First-principles data

According to MS2, cubic TiC has an a-axis lattice constant of 4.321 Å. In experiments on it, a = 4.33 Å (NaCl type, powder, ball-milled 5 h, nominal composition Ti55C45, XRD). According to revPBE, rock-salt YbS in Fm-3m (remark: the same as without the splitting, since it is a metal in revPBE) has a highest zone-centre mode frequency (LO/TO splitting included) of 200 cm-1. Experiment gives it a zone-centre LO phonon of 272 cm⁻¹ (IR). At the revPBE+D3 level, alpha-GaF3 shows an a-axis lattice constant of 5.021 Å and a c-axis lattice parameter of 13.334 Å. Experiment gives GaF3 (R-3c) a = 5.012, c = 12.99 Å (293 K, diffraction). At the revPBE level, AgCs2SbCl6 double perovskite in #225 shows an a-axis lattice constant of 11.093 Å. Measurements on AgCs2SbCl6 (Fm-3m) find a = 10.713 Å (powder X-ray diffraction). According to PBE0, spinel Cr2HgS4 has a spin magnetic moment μS on the chromium atom of 2.86 μB. In the lab, Cr2HgS4 (Fd-3m) shows an ordered moment of 2.71 μB (for Cr, 4.2 K). According to DFT-PBE, Au3Tm in #59 has an a-axis lattice constant of 5.004 Å, a cell length b of 6.117 Å and a c-axis lattice parameter of 5.135 Å. Experimentally, it has a = 5.068, b = 6.03, c = 4.93 Å (diffraction, on the paper's own axes). According to r2SCAN0, wurtzite ZnO in #186 has a calculated energy gap of 3.6 eV. When it is measured, the band gap is 3.44 eV (wurtzite, low temperature). According to r2SCAN+rVV10, corrected for spin-orbit coupling, CsCl-type CsI in Pm-3m has a calculated smallest direct gap of 4.28 eV. Measurements on it find a band gap of 6.3 eV (B2 (CsCl-type)). At the optB88-vdW level, Au2Hf in #139 shows an a-axis lattice constant of 3.573 Å and a c-axis lattice parameter of 8.760 Å. As measured, it has a = 3.527, c = 8.663 Å (MoSi2 type). According to hybrid DFT (HSE06), cubic CaCsCl3 (on the r2SCAN+rVV10 structure) has a calculated energy gap of 6.8 eV. According to revPBE, β-NaFeO2-type InLiS2 has a calculated smallest direct gap of 2.24 eV. In experiments on it, the band gap is 3.57 eV (orthorhombic). At the SCAN level, rock-salt KCl in #225 (remark: without LO-TO splitting) shows a highest Γ-point phonon frequency of 151 cm-1. When KCl (Fm-3m) is measured, the highest zone-centre phonon is 145.4 cm⁻¹. At the G0W0 from HSE06 with spin-orbit coupling level, monoclinic MnCuO2 (on the r2SCAN+U structure) shows a calculated energy gap of 1.9 eV. At the PBEsol, at 300 K with vibrations, on the crystal relaxed again in that level, yttrium gallium garnet (Ga5Y3O12) shows a volume of 12 Å^3/atom. In the lab, Ga5Y3O12 (Ia-3d) shows a volume of 11.55 Å³/atom (diffraction). According to PBE+D3, rock-salt RbBr in #225 has an ε(0) of 5. Measurements on it find a static permittivity of 4.7 (NaCl type). At the HSEsol level, LaPO4 in P21/c shows a calculated energy gap of 7.6 eV. As measured, it has a band gap of 8.7 eV. At the BEEF-vdW level, ZnAs in Pbca shows a formation energy from the elements of -0.1 eV per atom. According to r2SCANh, RbAuI3 in C2/m has a formation energy from the elements of -0.8 eV per atom. According to DFT-PBE, C15 Fe2Lu in #227 has a spin magnetic moment μS on the lutetium atom of 0.26 μB and a spin magnetic moment μS on the iron atom of 1.82 μB. In experiments on Fe2Lu (Fd-3m), the ordered moment is 1.69 μB (polycrystal, for Fe, 4.2 K, 57Fe spin-echo NMR). According to SCAN, VTl3S4 in #217 has a calculated smallest direct gap of 2.21 eV. Experimentally, it has a band gap of 1.76 eV (cubic, photoconductivity). According to PBE0, rock-salt LiCl in Fm-3m has a Γ-point TO mode frequency of 177 cm-1. In the lab, it shows a zone-centre TO phonon of 191 cm⁻¹ (table mostly at 300 K). At the HSEsol level, NH6AsO4 in #122 shows a volume of 9 Å^3/atom. In the lab, it shows a volume of 9.53 Å³/atom (diffraction). At the r2SCAN+rVV10 level, Fe2YbO4 in #166 shows a net magnetic moment μ of 0.1 Bohr magnetons per atom. At the HSEsol level, C40 VSi2 shows a net magnetic moment μ of 0.1 Bohr magnetons per atom.